Computed values

A neutral copper-on-ruthenium antisite defect in RuNi<sub>6</sub>Cu [P4/mmm, tetragonal] (32-atom cell, chemical potentials of the pure elements) was studied in MACE-MPA-0 (machine-learned potential), where its formation energy equals -0.27 eV.
Within GAM, oxygen-site bromine in antiperovskite Ba<sub>3</sub>SnO (1-in-8 replacement) (remark: doubtful: it includes the strain energy of another functional's geometry) is found to have a substitution energy of 2.30 eV.
Within HSE06+D3(BJ), molybdenum-site silicon in molybdenite (MoS<sub>2</sub>) [P6<sub>3</sub>/mmc, hexagonal] (1-in-8 replacement) is found to have a calculated largest gap near E<sub>F</sub> of 0.862 eV and a calculated occupied-unoccupied gap of 0.000 eV.
Within PBEsol, hexagonal Laves phase Be<sub>2</sub>Re is found to have an a-axis lattice constant of 4.345 Å, a c lattice constant of 7.091 Å, a calculated density of 11.70 g/cm³, an average nearest-neighbor distance ⟨d<sub>NN</sub>⟩ of 2.281 Å and a separation of the closest pair of atoms of 2.145 Å. When it is measured, a = 4.354, c = 7.101 Å (MgZn2 type) and the density is 11.632 g/cm³ (X-ray density).
The (001) surface plane of FePt<sub>3</sub>Ga [C2/c, monoclinic] (4.4 Å thin film) was studied in HSE06, where its E<sub>vac</sub> − E<sub>F</sub> equals 5.07 eV.
Within PET-OMat-S (machine-learned potential), Fe<sub>4</sub>RuCoAl<sub>6</sub> [Cmmm, orthorhombic] is found to have a volume per atom of 12.2 A^3/atom.
Within LDA, a neutral vacancy on the aluminum sublattice in Co<sub>2</sub>AlGe [P4/mmm, tetragonal] (32-atom cell, chemical potentials of the pure elements) (remark: doubtful: it includes the strain energy of another functional's geometry) is found to have a formation energy of 2.01 eV.
BaOsF<sub>6</sub> [R-3, rhombohedral] was studied in SevenNet-l3i5+D3(BJ) (machine-learned potential), where its elastic tensor component C<sub>44</sub> equals 15.54 GPa, its Hill-averaged Poisson ratio equals 0.289, its longitudinal acoustic velocity (polycrystalline average) equals 3.372 km/s, its shear sound speed (polycrystalline) equals 1.837 km/s and its θ<sub>D</sub>^el equals 250.3 K.
Within HSE06, Ba<sub>4</sub>Cd<sub>2</sub>AsP<sub>3</sub> [Cm, monoclinic] is found to have a volume per atom of 31.2 A^3/atom.
Within r²SCAN, AgCu<sub>3</sub>Al<sub>12</sub> [Fmmm, orthorhombic] is found to have an electronic DOS in a window of about ±0.4 eV centered on the Fermi energy of 0.275 states/eV per atom.
SrRuO3 [I4/mcm] was studied in vdW-DF-cx, where its electronic DOS in a window of about ±0.4 eV centered on the Fermi energy equals 0.578 states/eV per atom, its spin polarization near the Fermi level equals -14.64 % and its largest on-site spin moment equals 1.106 μ_B. In the lab, SrRuO3 (Pnma) shows an ordered moment of 1.4 μB (for Ru, neutron powder diffraction).
The (010) surface plane of SrSiO<sub>3</sub> [Pna2<sub>1</sub>, orthorhombic] (11.3 Å thin film) was studied in r2SCAN+D3(BJ)-ATM, where its surface energy equals 0.70 J/m^2.
Within r2SCAN+D4, oxygen-site arsenic (5-fold site) in high-temperature hexagonal BaAl<sub>2</sub>O<sub>4</sub> (As doping level: 12.5%) is found to have a M<sub>tot</sub> per cell of 1 μ_B and a largest on-site spin moment of 0.460 μ_B.
Within r2SCAN+rVV10, VCo<sub>4</sub>Al<sub>5</sub> [P4/mmm, tetragonal] is found to have a formation energy of -0.48 eV atom⁻¹.
Within PBEsol, the (11-20) surface of LiLuTe2 [R-3m] (18.9 Å film) is found to have a surface energy of 0.67 J/m^2.
The (100) surface plane of Au<sub>4</sub>Cu<sub>4</sub>In [I4/m, tetragonal] (8.0 Å thin film) was studied in HISS, where its E<sub>vac</sub> − E<sub>F</sub> equals 4.51 eV.
Within r²SCAN, Mg<sub>12</sub>In<sub>3</sub>Bi [P4/mmm, tetragonal] is found to have an a-axis lattice constant of 4.478 Å and a c lattice constant of 18.07 Å.
Sr<sub>2</sub>B<sub>2</sub>S<sub>5</sub> [P1, triclinic] was studied in WC, where its calculated largest gap near E<sub>F</sub> equals 2.691 eV and its calculated occupied-unoccupied gap equals 2.691 eV.
The (010) surface plane of AgCdAlTe<sub>3</sub> [Cm, monoclinic] (4.4 Å thin film) was studied in r²SCAN, where its calculated energy band gap equals 2.33 eV.
Within HSE06, a neutral vacancy on the gallium sublattice (site 1 of 3) in Sr<sub>2</sub>Pt<sub>3</sub>Ga<sub>4</sub>Sn [P-4m2, tetragonal] (30-site supercell) is found to have an electronic DOS in a window of about ±0.4 eV centered on the Fermi energy of 0.364 states/eV per atom.
LiZnPO<sub>4</sub> [I-4, tetragonal] was studied in LDA (remark: doubtful: it includes the strain energy of another functional's geometry), where its formation energy equals -2.37 eV atom⁻¹.
A neutral vacancy on the aluminum sublattice (site 2 of 4) in TiAg<sub>2</sub>Al<sub>9</sub> [P4/mmm, tetragonal] (48-atom cell, chemical potentials of the pure elements) was studied in HSE06 (remark: doubtful: it includes the strain energy of another functional's geometry), where its formation energy equals 0.30 eV.
Within LDA, the (100) surface plane of MgSnN<sub>2</sub> [Pna2<sub>1</sub>, orthorhombic] (5.9 Å thin film) (remark: doubtful: it includes the strain energy of another functional's geometry) is found to have a surface energy of 1.80 J/m^2.
A neutral silver-on-selenium antisite defect in SrScAgSeTe<sub>2</sub> [Cmcm, orthorhombic] (36-atom cell, chemical potentials of the pure elements) was studied in SCAN+rVV10 (remark: doubtful: it includes the strain energy of another functional's geometry), where its formation energy equals 3.39 eV.
Within r²SCAN, the (110) surface plane of Sc<sub>5</sub>PdNi<sub>4</sub> [P4/mmm, tetragonal] (8.9 Å thin film) is found to have an E<sub>vac</sub> − E<sub>F</sub> of 3.52 eV.
Ru<sub>3</sub>Rh<sub>3</sub>Co [R3m, rhombohedral] was studied in MACE-MPA-0 (machine-learned potential), where its elastic tensor component C<sub>44</sub> equals 140.5 GPa, its Hill-averaged Poisson ratio equals 0.259, its longitudinal acoustic velocity (polycrystalline average) equals 6.568 km/s, its shear sound speed (polycrystalline) equals 3.744 km/s and its θ<sub>D</sub>^el equals 516.6 K.
The (100) surface of Pd2GeSi [P21] (14.8 Å film) was studied in HSE03, where its E<sub>vac</sub> − E<sub>F</sub> equals 4.60 eV.
Within PBEsol, a neutral rhodium-on-iridium antisite defect in IrRh<sub>3</sub> [Pmmm, orthorhombic] (32-site supercell) is found to have an electronic DOS in a window of about ±0.4 eV centered on the Fermi energy of 1.228 states/eV per atom.
Within HSEsol+SOC, PdZn<sub>5</sub> [Amm2, orthorhombic] is found to have a calculated energy band gap of 0.00 eV.
SrPdInGa<sub>3</sub> [Cmcm, orthorhombic] was studied in PET-OMat-S (machine-learned potential), where its arithmetic mean of the Voigt and Reuss shear moduli equals 24.46 GPa, its E<sub>VRH</sub> equals 63.17 GPa, its highest zone-center phonon frequency of the computed cell equals 194.9 cm^-1, its Hill-averaged Poisson ratio equals 0.291, its longitudinal acoustic velocity (polycrystalline average) equals 3.545 km/s and its shear sound speed (polycrystalline) equals 1.924 km/s.
Ca<sub>6</sub>VO<sub>8</sub> [I4/mmm, tetragonal] was studied in optB88-vdW+SOC, where its largest on-site spin moment equals 0.932 μ_B and its maximum on-site orbital magnetic moment (absolute value) equals 0.084 μ_B.
Within PBEsol, TaNbN<sub>2</sub> [Imm2, orthorhombic] is found to have an a-axis lattice constant of 2.887 Å, a b lattice parameter of 2.888 Å, a c lattice constant of 10.22 Å, a calculated density of 11.76 g/cm³, an average nearest-neighbor distance ⟨d<sub>NN</sub>⟩ of 2.207 Å and a separation of the closest pair of atoms of 2.201 Å.